Ag2Zn3 (space group R-3m, rhombohedral) by r2SCAN → volume per atom 15.2 Å3/atom
SrH4O2Cl2 (space group C2/m, monoclinic) by vdW-DF-C09 → volume per atom 15.7 Å3/atom [lab value: SrH4O2Cl2 (C2/c): volume = 13.43 Å³/atom (300 K, diffraction)]
PdB2O4 (space group C2/c) by vdW-DF2 → volume per atom 9.5 Å3/atom [lab value: PdB2O4 (I-42d): volume = 9.24 Å³/atom (diffraction)]
Na2SnF6 (space group P-31m) by PBEsol → volume per atom 13.8 Å3/atom
InGa4P2As3 (space group R3m, rhombohedral) by PET-OMAD-S (machine-learned potential) → volume per atom 22.7 Å3/atom
W4MoC5 (space group P-6m2) by PBEsol → volume per atom 10.3 Å3/atom
Cs2LaAgBr6 (space group Fm-3m, cubic) by r2SCAN → volume per atom 38.1 Å3/atom
LuVN2 (space group P63/mmc) by TM → volume per atom 10.6 Å3/atom
SrLaO4 (space group Cm), +0.75% biaxial strain in the (100) plane by r2SCAN → volume per atom 16.2 Å3/atom
ZnAl2SiP4 (space group I-42m, tetragonal) by PBEsol → volume per atom 19.6 Å3/atom
MoRu3Co2 (space group P-6m2, hexagonal) by r2SCAN+rVV10 → volume per atom 13.0 Å3/atom
CaLaPd (space group Cmcm, orthorhombic) by r2SCAN → volume per atom 31.7 Å3/atom
CaAgRhH6 (space group F-43m), +1.5% uniaxial strain along [001] by r2SCAN → volume per atom 9.6 Å3/atom
In3PAsSb (space group P3m1) by PBEsol → volume per atom 29.3 Å3/atom
MgGa3 (space group P4/mmm, tetragonal) by PET-OMAD-S (machine-learned potential) → volume per atom 17.7 Å3/atom
In2ZnSiN4 (space group Pm, monoclinic) by SCAN+rVV10 → volume per atom 12.9 Å3/atom
WMoS4 (space group P-6m2), +3% biaxial strain in the (0001) plane by r2SCAN+D3(BJ) → volume per atom 18.8 Å3/atom
NaAgBr2 (space group R-3m) by TM → volume per atom 24.4 Å3/atom
2H delafossite AgAlO2, -0.75% isotropic strain within the (11-20) plane by GAM → volume per atom 11.6 Å3/atom [lab value: unstrained AgAlO2 (P63/mmc): volume = 11.09 Å³/atom (diffraction)]
LiF (space group Fm-3m, cubic), +1.6% isotropic strain within the (110) plane by PBEsol → volume per atom 8.2 Å3/atom [lab value: unstrained LiF (Fm-3m): volume = 8.17 Å³/atom (diffraction)]
LaPdAuAg (space group R3m, rhombohedral) by PBEsol → volume per atom 21.5 Å3/atom
SiGe2 (space group C222_1, orthorhombic) by PET-OMat-S (machine-learned potential) → volume per atom 20.4 Å3/atom
CoPt8 (space group I4/mmm, tetragonal) by r2SCAN → volume per atom 14.9 Å3/atom
Sr2IrRhN2 (space group Pmmm, orthorhombic) by HSE06 → volume per atom 18.5 Å3/atom